We ran r2SCAN+U, at 300 K with vibrations on MgRh2TiO6 (Pc) and found that its r2SCAN+U volume at 300 K including vibrational effects is 10.12 Å³ per atom.
When tetragonal TiMgTeO$_6$ (P4$_2$nm, tetragonal) is calculated with r2SCAN+U, at 300 K with vibrations, the r2SCAN+U volume at 300 K including vibrational effects is 10.91 Å³ per atom.
When orthorhombic Ti$_4$FeMgO$_{10}$ (Amm2, orthorhombic) is calculated with r2SCAN+U, at 300 K with vibrations, the r2SCAN+U volume at 300 K including vibrational effects is 11.63 Å³ per atom.
We ran r2SCAN+U, at 300 K with vibrations on Ag4NiCo2MnO8 (P2/m) and found that its r2SCAN+U volume at 300 K including vibrational effects is 11.49 Å³ per atom.
When monoclinic V$_3$Li$_5$O$_8$ (C2/m, monoclinic) is calculated with r2SCAN+U, at 300 K with vibrations, the r2SCAN+U volume at 300 K including vibrational effects is 8.71 Å³ per atom.
When tetragonal Mo$_2$Lu$_2$O$_7$ (I4$_1$/a, tetragonal) is calculated with r2SCAN+U, at 300 K with vibrations, the r2SCAN+U volume at 300 K including vibrational effects is 12.24 Å³ per atom.
When rock-salt MnSe is calculated with r2SCAN+U, at 300 K with vibrations, the r2SCAN+U volume at 300 K including vibrational effects is 20.83 Å³ per atom. In experiments on it, the volume is 20.66 Å³/atom (diffraction).
We ran r2SCAN+U, at 300 K with vibrations on orthorhombic MnLi$_2$Si$_2$O$_6$ (Fdd2, orthorhombic) and found that its r2SCAN+U volume at 300 K including vibrational effects is 11.69 Å³ per atom.